MS2 run on Tl₂Ga₂P₂SbAs (Pmm2) finished: electronic density of states near the Fermi level (within about 0.2 eV) = 0.062 states/eV per atom
PET-OMat-S (machine-learned potential) run on Ba2CuS3 (P-6) finished: mean atomic volume = 35.6 A^3/atom
r²SCAN+rVV10 run on MgGe₂ZrO₅ (P3m1), -0.75% (0001) biaxial strain finished: cell length a = 3.182 Å, length of lattice vector c = 15.39 Å, mass density = 4.193 g/cm3, average nearest-neighbor distance = 2.010 Å, shortest Ge–neighbor distance in the first coordination shell = 2.039 Å, distance from Ge to its farthest first-shell neighbor = 2.041 Å
MACE-MPA-0 (machine-learned potential) run on Mg₂AgBiO₄ (Pmc2₁) (remark: without LO-TO splitting) finished: top zone-centre optical mode = 562 1/cm
r2SCAN meta-GGA run on HfZrTi₂O₈ (Pmmm), +2% (001) biaxial strain finished: calculated E_gap = 2.19 eV
DFT-LDA run on orthorhombic PtSi (Pnma) finished: electronic density of states near the Fermi level (within about 0.2 eV) = 0.223 states/eV per atom
DFT-LDA run on CuGaSi (P4/nmm), -4.5% (001) biaxial strain finished: calculated E_gap = 0.00 eV
AM05 run on TiMoN₂ (P3̄m1), 7.5 GPa finished: mean atomic volume = 9.4 A^3/atom
DFT (PBEsol) run on Ni₃Pd (Pmmn) finished: electronic density of states near the Fermi level (within about 0.2 eV) = 2.053 states/eV per atom, spin polarization near the Fermi level = -82.36 %, largest on-site spin moment = 0.719 μB
DFT (PBEsol) run on Ti₄Sn₂CN (P3̄m1) finished: mean atomic volume = 14.3 A^3/atom
DFT (PBEsol) run on ZnGeN₂ (R3m), -0.8% (0001) biaxial strain finished: mean atomic volume = 11.4 A^3/atom [measured: unstrained ZnGeN2 (Pna21): volume 11.40 Å³/atom (diffraction)]
DFT (PBE) run on Co₂AgAl₃ (Cm), 4.5 GPa finished: distance from Ag to its farthest first-shell neighbor = 3.038 Å, volume strain εV = -3.166 %
DFT (PBEsol) run on Fe2Co2PtNi3 (P4mm) finished: total magnetic moment per atom = 1.40 μ_B/atom
MACE-MPA-0 (machine-learned potential) run on HfSiC₂ (P3m1), P3m1 site ordering, fraction of unlike pairs = 38% finished: relative energy vs. the P3m1 ordering with 25% heteroatomic pairs = 52.52 meV/atom
r2SCAN meta-GGA run on MgCr2O4 (I41/amd), +1% biaxial strain in the (001) plane finished: cell length a = 5.985 Å, length of lattice vector c = 8.149 Å, mass density = 4.376 g/cm3, average nearest-neighbor distance = 1.977 Å, shortest Mg–neighbor distance in the first coordination shell = 1.969 Å, distance from Mg to its farthest first-shell neighbor = 1.969 Å [measured: unstrained MgCr2O4 (I41/amd): a = 5.896, c = 8.321 Å (10 K, high-resolution neutron powder diffraction); unstrained MgCr2O4 (spinel, Fd-3m): density 4.39 g/cm³ (specific gravity)]
MACE-MPA-0 (machine-learned potential) run on TiSi₃O₈ (R3m), sheared by +1.12% between the [0001] and [11̄00] axes finished: E_strain = -4.422 meV/atom, shear stress = 0.471 GPa
DFT (PBEsol) run on LiScSTe (Pmm2), -1% (001) biaxial strain finished: mean atomic volume = 21.4 A^3/atom
DFT (PBEsol) run on Fe₂CoPd₅ (P4/mmm), +0.75% (100) biaxial strain finished: total magnetic moment per atom = 1.22 μ_B/atom
GFN1-xTB (tight binding) run on AlB₆N₇ (Fmm2), 1 GPa finished: hole conductivity effective mass (directional harmonic mean) = 1.825 m0
PBE+rVV10L run on 4H-Ge (P6₃/mmc) finished: mean atomic volume = 23.9 A^3/atom [measured: Ge (Fd-3m): volume 22.63 Å³/atom (diffraction)]
DFT (PBEsol) run on Ca₂AsCl (P3m1) finished: formation enthalpy = -1.65 eV atom⁻¹
r²SCAN+D4 run on Mg₆N₂PSb (P4/mmm), -3.6% strain applied along the [110] axis finished: mean atomic volume = 14.8 A^3/atom
DFT (PBE) run on Y₃ScMg₄ (Im3̄m) finished: compression modulus = 43 GPa
DFT (PBEsol) run on ScInN2 (Pm) finished: mass density = 6.591 g/cm3, average nearest-neighbor distance = 2.248 Å, cell length a = 5.591 Å, unit-cell parameter b = 3.237 Å, length of lattice vector c = 7.842 Å, angle between the a and c axes of the conventional cell = 90.17 °
DFT (PBE) run on In₂AlN₃ (P3̄m1), 8 GPa finished: mean atomic volume = 11.0 A^3/atom
DFT (PBE) run on PbLi₂Sn (Fm3̄m) finished: lowest optical-branch frequency at the BZ center (negative for an imaginary mode) = -25.19 1/cm
DFT (PBEsol) run on Hf₃TiS₈, isolated sheet, biaxially strained in plane by +1% finished: EA = 5.59 eV
GW (G₀W₀@PBE) run on Rb₂Mg₂SbBi (P4mm), -2% strain applied along the [001] axis finished: calculated minimum direct energy gap = 1.118 eV
DFT (PBE) run on Sr₂HfRuO₆ (C2/m) (remark: doubtful: it includes the strain energy of another functional's geometry) finished: formation enthalpy = -2.60 eV atom⁻¹
r2SCAN meta-GGA run on PdFeZn2 (P4/mmm) finished: electronic density of states near the Fermi level (within about 0.2 eV) = 0.376 states/eV per atom, average Fermi velocity = 5.813 10⁵ m/s, spin polarization near the Fermi level = -36.99 %, largest on-site spin moment = 2.799 μB
DFT (PBEsol) run on Sr3HfSnO7 (I4mm), +2.25% biaxial strain in the (001) plane finished: electron effective mass m* = 0.44 m0
DFT-LDA run on Ga₄TeSe₃ (P3̄m1), P3̄m1 site ordering, fraction of unlike pairs = 0% finished: calculated E_gap = 0.51 eV